Within DFT (PBEsol), Cu3Pt2Rh2 (C2/m, No. 12) (remark: without LO-TO splitting) is found to have a highest Γ-point phonon frequency of 243 cm⁻¹.
Within r²SCAN+D3(BJ), C6H2B2Cl2S4 (P-1, No. 2) is found to have a formation enthalpy of -0.32 eV/atom.
RbAlS2 (C2/c) was studied in DFT (PBEsol), where its bulk elastic modulus equals 18 GPa.
CdSbTe2Cl (C2/m, No. 12) was studied in DFT (PBEsol) (remark: without LO-TO splitting), where its highest Γ-point phonon frequency equals 186 cm⁻¹.
Within rev-vdW-DF2, ScGa2B3N6 (P-62m, No. 189) (at the lattice parameters of Ga2AlB3N6) (remark: doubtful) is found to have a mh* (harmonic average over directions) of 0.990 mₑ.
C26H10F4S4 (P21/c, No. 14) (at p = 2 GPa) was studied in rev-vdW-DF2 (remark: doubtful: the cell isn't fully relaxed), where its theoretical smallest valence-to-conduction band gap at the same k-point equals 1.946 eV.
Within BEEF-vdW, CaMg6Lu (P-6m2) is found to have a formation enthalpy of -0.03 eV/atom.
Within OFR2, Ir3UB2 (P6/mmm, No. 191) (+1% uniaxial strain parallel to [0001]) is found to have an average volume per atom of 13.5 Å3/atom. In the lab, unstrained Ir3UB2 (P6/mmm) shows a volume of 13.24 Å³/atom (diffraction).
Ni4Ca4Si3Ge (R3, No. 146) ((0001) in-plane biaxial strain of +3%) was studied in DFT (PBEsol), where its DOS near EF (about ±0.4 eV) equals 0.404 states/eV per atom, its energy difference ΔE with respect to the unstrained lattice equals 13.37 meV atom⁻¹ and its average in-plane stress (tensile positive) equals 3.541 GPa.
RbSrRhF6 (F-43m) was studied in DFT-LDA, where its formation enthalpy equals -2.97 eV/atom.
N-Nb2O5 (C2/m, No. 12) ((001) in-plane biaxial strain of -3.6%) was studied in optB88-vdW, where its electron band mass equals 0.86 mₑ. As measured, unstrained Nb2O5 (phase not stated) has an electron mass of 3 m_e (density-of-states).
Within rMS-RPBEl, AlMn2W (P4/mmm, No. 123) is found to have a DOS near EF (about ±0.2 eV) of 0.804 states/eV per atom, an average electron speed at the Fermi level of 2.013 10⁵ m/s and a largest local magnetic moment (spin contribution) of 0.506 Bohr magnetons.
Al2IBr (C2/m, No. 12) was studied in r²SCAN-L, where its mh* (harmonic average over directions) equals 0.304 mₑ.
Within r2SCAN meta-GGA, C14H12N2Se4 (P-1) is found to have a DOS near EF (about ±0.4 eV) of 0.091 states/eV per atom.
Within r2SCAN meta-GGA, Ti2TaSiC4 (P3m1, No. 156) ((10-10) in-plane biaxial strain of -1.5%) is found to have an average volume per atom of 12.5 Å3/atom.
Within r2SCAN meta-GGA, FeCo5Li2 (I4/mmm) (-2.4% uniaxial strain along [100], other dimensions held) is found to have a DOS near EF (about ±0.2 eV) of 0.737 states/eV per atom, a DOS spin polarization near EF of -68.79 % and a largest local magnetic moment (spin contribution) of 2.728 Bohr magnetons.